HSE predicts that VPt2S6 in R-3 (spins alternating (10-11) planes) has a maximum site-projected spin moment of 1.076 μB.
mTASK gives La2FeAlO6 in P4/mmm, #123 a maximum site-projected spin moment of 4.278 μB.
SCAN gives LiMgFeO3 in Imm2, #44 a maximum site-projected spin moment of 4.051 μB.
r²SCAN predicts that Cm3CdO4 in R-3m, #166 has a maximum site-projected spin moment of 6.502 μB.
WC gives TiMnO4 in P21/c, #14 a maximum site-projected spin moment of 2.505 μB.
GGA-PBEsol gives PbCoS2 in P4/nmm (spins alternating (100) planes) (remark: doubtful) a maximum site-projected spin moment of 0.000 μB.
HISS gives La2MnAlO6 in P4/mmm, #123 a maximum site-projected spin moment of 3.433 μB.
PBEsol+U predicts that beta-Mn2V2O7 in C2/m, #12 has a maximum site-projected spin moment of 4.045 μB. When Mn2V2O7 (alpha, triclinic, P-1) is measured, the ordered moment is 5.19 μB (single crystal, for Mn, 4 K, single-crystal neutron diffraction refinement).
HSE predicts that MoBO4 in I-4, #82 has a maximum site-projected spin moment of 0.822 μB.
r²SCAN predicts that MgV2O4 in I41/amd (at 5 GPa) has a maximum site-projected spin moment of 1.740 μB. Measurements on MgV2O4 (I41/amd) at ambient pressure find an ordered moment of 0.7 μB (for V, neutron diffraction).
r²SCAN gives perovskite KNiF3 in Pm-3m (+1.5% biaxial strain in the (001) plane, other dimensions held) a maximum site-projected spin moment of 1.711 μB, an E_strained − E_unstrained of 3.043 meV atom⁻¹ and an average of the two in-plane principal stresses (tension taken as positive) of 3.063 GPa. When unstrained KNiF3 (perovskite, Pm-3m) is measured, the ordered moment is 2.2 μB (for Ni).
HSE gives RbPrO2 in R-3m, #166 a maximum site-projected spin moment of 1.918 μB.
r²SCAN gives Rb2NiBr5 in I4mm a maximum site-projected spin moment of 0.898 μB.
HSEsol predicts that LiFeHfTiO6 in R3 has a maximum site-projected spin moment of 4.207 μB.
PBEsol+SOC gives PrNi5 in P6/mmm, #191 (remark: doubtful) a maximum site-projected spin moment of 0.013 μB.
HSE predicts that Cd4Mn6TeS3Se6 in Pm, #6 (constrained to the Cd4Zn6TeS3Se6 lattice) has a maximum site-projected spin moment of 4.500 μB.
GGA-PBEsol predicts that double perovskite Ba2LuRuO6 (initial symmetry P-1) (remark: not the ground state; doubtful: differences from other cells or methods may come from unequal k-meshes, smearings or other settings) has a maximum site-projected spin moment of 1.830 μB. In experiments on it, the ordered moment is 2.06 μB (powder, for Ru, neutron diffraction).
r²SCANh predicts that RbCrS2 in C2/c has a maximum site-projected spin moment of 2.624 μB.
PBEsol+U gives MgMnF6 in Fm-3m (spins 90° spiral) a maximum site-projected spin moment of 2.867 μB and an energy relative to the ferromagnetically initialized state of 1.965 meV per Mn atom.
LDA predicts that HfTiVS6 in P3m1, #156 has a maximum site-projected spin moment of 0.970 μB.
HSE predicts that Ba2ScFeO6 in P4/mmm, #123 (P4/mmm ordering, 67% unlike pairs) has a maximum site-projected spin moment of 3.193 μB.
GGA-PBEsol predicts that MnPd5Ni6 in Pmm2, #25 has a maximum site-projected spin moment of 3.285 μB.
HSE gives CrAs2 in Pnn2, #34 (P = 5 GPa) a maximum site-projected spin moment of 2.893 μB.
r²SCAN+rVV10 gives VCrCl4I2 in C2/m, #12 (remark: not the ground state) a maximum site-projected spin moment of 2.856 μB.
HSEsol gives MgVBr6 in R-3, #148 (remark: doubtful: the run may have ended in a false, metastable or unconverged electronic or spin state) a maximum site-projected spin moment of 1.650 μB.
r²SCAN predicts that LiLa2FeO6 in R-3, #148 (+1.5% uniaxial strain parallel to [0001]) (remark: not the ground state) has a maximum site-projected spin moment of 2.466 μB, an E_strained − E_unstrained of 1.686 meV atom⁻¹ and a tension-positive uniaxial stress of 3.198 GPa.
HSE predicts that PbMnC2O6 in R-3m has a maximum site-projected spin moment of 4.601 μB.
HISS gives USiS in P4/nmm, #129 (ε_biax = +1.6% in the (001) plane) a maximum site-projected spin moment of 1.855 μB.
HISS gives NpO2F2 in R-3m, #166 (+3% uniaxial strain parallel to [11-20]) a maximum site-projected spin moment of 0.822 μB.
r²SCAN gives LiNbO3-type TiMnO3 (ε_biax = -1.6% in the (0001) plane) a maximum site-projected spin moment of 4.397 μB and an average of the two in-plane principal stresses (tension taken as positive) of -5.808 GPa. In experiments on unstrained TiMnO3 (R3c), the ordered moment is 3.9 μB (for Mn, at 2 K, by neutron diffraction).
HSE06+D3(BJ) predicts that VHf2Pt2S10 in P-3m1, #164 has a maximum site-projected spin moment of 0.084 μB.
r²SCAN predicts that ZrCrSb in Pnma, #62 (-0.8% uniaxial strain parallel to [010]) has a maximum site-projected spin moment of 3.442 μB, an E_strained − E_unstrained of 0.457 meV atom⁻¹ and a tension-positive uniaxial stress of -0.943 GPa.